{"formula": "Ga3InP3Sb", "sg": "Amm2", "xc": "WC", "calculated E_gap [eV]": 0.29}
{"formula": "niobium rhodium tin antimonide Nb4Rh4Sn3Sb", "sg": "P-43m", "case": "(111) plane strained biaxially by +0.5%", "xc": "r2SCAN+SOC", "average DOS within approximately ±0.4 eV of the Fermi level [states/eV per atom]": 0.869, "E_strain [meV per atom]": 0.795, "average in-plane normal stress (+ tensile, − compressive) [GPa]": 1.281}
{"formula": "Ba2LaLuPd4P4", "sg": "C2/m", "xc": "r2SCAN+SOC", "remark": "doubtful: it includes the strain energy of another functional's geometry", "energy relative to the composition-weighted average of BaLaPd2P2 and BaLuPd2P2 in their P-3m1 forms [meV per atom]": 15.25}
{"formula": "Ni2Ga2Sn intermetallic", "sg": "P-3m1", "xc": "HSE03", "calculated E_gap [eV]": 0.00}
{"formula": "Ca6S5Se", "sg": "C2/m", "case": "ε_[100] = -3%, uniaxial", "xc": "DFT-LDA", "average volume per atom [Å³/atom]": 22.0}
{"formula": "scandium titanium indium oxide Sc2TiInO", "sg": "P4/mmm", "xc": "HSE", "elastic stiffness coefficient c13 [GPa]": 79.74, "elastic stiffness coefficient c33 [GPa]": 193.3, "elastic stiffness coefficient c44 [GPa]": 67.69, "maximum local spin moment [μB]": 0.863, "ν_VRH": 0.253, "polycrystalline longitudinal sound velocity [km/s]": 5.954}
{"formula": "Sr2CoZnO2Se2", "sg": "P3m1", "xc": "optB88-vdW+U", "remark": "not the ground state", "maximum local spin moment [μB]": 2.540}
{"formula": "W4S3Se5", "sg": "P3m1", "xc": "r2SCAN+rVV10+SOC", "average volume per atom [Å³/atom]": 19.7}
{"formula": "Nb3MoCo2 intermetallic", "sg": "Fmm2", "xc": "r²SCAN", "electron-phonon coupling constant λ": 0.498, "electron mean free path at room temperature [nm]": 2.887}
{"formula": "magnesium cadmium zinc sulfide MgCdZnS3", "sg": "R3m", "xc": "PET-OMAD-S (machine-learned potential)", "remark": "without LO-TO splitting", "highest phonon wavenumber at q = 0 (without LO–TO splitting) [cm^-1]": 360}
{"formula": "SrCa3Ag6Ga2 intermetallic", "sg": "R3m", "xc": "r²SCAN", "average volume per atom [Å³/atom]": 21.9}
{"formula": "Fr2KBiH2F4", "sg": "I4/mmm", "xc": "r2SCAN+D4", "calculated lowest direct bandgap [eV]": 2.884}
{"formula": "TiRu5Si4", "sg": "P4/mmm", "xc": "GGA-PBEsol", "compression modulus [GPa]": 266}
{"formula": "aluminum scandium indium nitride AlScIn2N4", "sg": "P2/m", "xc": "PET-OMAD-S (machine-learned potential)", "lowest optical phonon frequency at Γ (imaginary shown as negative) [cm^-1]": 122.4, "κ_l,avg (300 K) [W/(m K)]": 4.943, "orientation-averaged phonon thermal conductivity at room temperature for isotopically pure material [W/(m K)]": 4.945}
{"formula": "Sr3Sc2O5Se", "sg": "P4/mmm", "xc": "N12", "calculated lowest direct bandgap [eV]": 3.119}
{"formula": "Rh5Sn intermetallic", "sg": "Cmmm", "xc": "r²SCAN", "density ρ [g/cm3]": 11.98, "nearest-neighbor distance averaged over all atoms [angstrom]": 2.695, "lattice constant a [angstrom]": 3.873, "unit cell dimension b [angstrom]": 11.64, "unit-cell parameter c [angstrom]": 3.893, "⟨d⟩ from the Sn site to its 12 NNs [angstrom]": 2.768}
{"formula": "Ca2Cu4Te3Se", "sg": "Cm", "xc": "HSE", "lowest optical phonon frequency at Γ (imaginary shown as negative) [cm^-1]": 39.58}
{"formula": "Hf4CB3", "sg": "P4/mmm", "xc": "MACE-MPA-0 (machine-learned potential)", "lowest optical phonon frequency at Γ (imaginary shown as negative) [cm^-1]": 73.22}
{"formula": "KRb3Br4F4", "sg": "Amm2", "xc": "r²SCAN", "directionally averaged hole effective mass (harmonic mean) [m0]": 2.055, "largest normal-mode wavenumber at the simulation cell's Brillouin-zone center [cm^-1]": 291.6}
{"formula": "HfZrS3Te", "sg": "Cm", "case": "(100) plane strained biaxially by -0.75%", "xc": "rVV10", "lowest optical phonon frequency at Γ (imaginary shown as negative) [cm^-1]": 60.83}
{"formula": "ZnNS3", "sg": "C2/m", "xc": "HSE06+D3(BJ)", "remark": "doubtful", "calculated E_gap [eV]": 0.34}
{"formula": "tantalum niobium hafnium carbide TaNb2HfC4", "sg": "P3m1", "xc": "WC", "remark": "doubtful: it includes the strain energy of another functional's geometry", "ΔH_f [eV per atom]": -0.19}
{"formula": "NiAuIn2", "sg": "P-3m1", "xc": "GGA-PBEsol", "average volume per atom [Å³/atom]": 19.3}
{"formula": "Zr3Ga intermetallic", "sg": "Pm-3m", "case": "lattice fixed to that of Zr3Sn", "xc": "MS2", "average DOS within approximately ±0.2 eV of the Fermi level [states/eV per atom]": 0.806, "avg. Fermi velocity v_F [10⁵ m/s]": 3.249}
{"formula": "PtGeSe", "sg": "Pca21", "xc": "r²SCAN", "average volume per atom [Å³/atom]": 18.6, "experimental value": "volume = 18.24 Å³/atom (diffraction)"}
{"formula": "yttrium aluminum nitride YAl3N4", "sg": "R3m", "xc": "r2SCAN+D3(BJ)", "lowest optical phonon frequency at Γ (imaginary shown as negative) [cm^-1]": 44.17, "⟨ε_∞⟩": 5.268, "directionally averaged long-wavelength refractive index": 2.295, "birefringence n_∥ − n_⊥ relative to the optic axis": -0.133}
{"formula": "zirconium nitride ZrN", "sg": "P-62m", "xc": "HSE", "remark": "without LO-TO splitting", "highest phonon wavenumber at q = 0 (without LO–TO splitting) [cm^-1]": 711}
{"formula": "In2GaNSb2", "sg": "P3m1", "case": "(11-20) plane strained biaxially by -1.5%", "xc": "DFT-LDA", "average DOS within approximately ±0.2 eV of the Fermi level [states/eV per atom]": 0.217, "E_strain [meV per atom]": 3.559, "average in-plane normal stress (+ tensile, − compressive) [GPa]": -1.641}
{"formula": "FeCoNi3", "sg": "Cm", "xc": "GGA-PBEsol", "net magnetization [μB per atom]": 1.21}
{"formula": "cobalt zinc silicide Co2Zn2Si", "sg": "P-3m1", "case": "lattice fixed to that of Co2Al2Si", "xc": "r²SCAN", "average DOS within approximately ±0.2 eV of the Fermi level [states/eV per atom]": 0.511, "ħω_p (directional average) [eV]": 4.536, "intraband plasma frequency ω_p (E ∥ ab) [eV]": 5.139, "free-carrier plasma energy in the c direction [eV]": 2.983, "directionally averaged resistivity–mean free path product [10⁻¹⁶ Ω m²]": 13.34, "ρλ figure of merit for basal-plane transport [10⁻¹⁶ Ω m²]": 10.49}
{"formula": "ordered ZnSe0.4Te0.6", "sg": "R3m", "xc": "HSE", "calculated E_gap [eV]": 1.55}
{"formula": "zirconium molybdenum niobium nitride ZrMo2NbN4", "sg": "P4/mmm", "xc": "GGA-PBEsol", "elastic stiffness coefficient c33 [GPa]": 685.0, "elastic stiffness coefficient c44 [GPa]": 31.06, "ν_VRH": 0.375}